* TaRuSi in Ima2: r²SCAN E$_{ads}$(H) from r2SCAN -0.91 eV, *OH adsorption energy ΔE from r2SCAN -1.763 eV, E$_{ads}$(H) − E$_{ads}$(OH) (r²SCAN) 0.86 eV
* Ti$_3$CuO (010) in Cmcm: r²SCAN workfunction 3.80 eV
* Na$_2$ZrGeO$_5$ in P2$_1$/c: r²SCAN volume 13.2 Å3/atom; vs measured: volume = 13.09 Å³/atom (diffraction)
* Sc3SiSe2 in Immm: r²SCAN density ρ 4.33 g/cc, E$_{compound}$ − E$_{competing}$ phases -1 meV per atom, crystal binding energy relative to isolated atoms 5.18 eV atom⁻¹, density of states at the Fermi energy 0.32 per eV per atom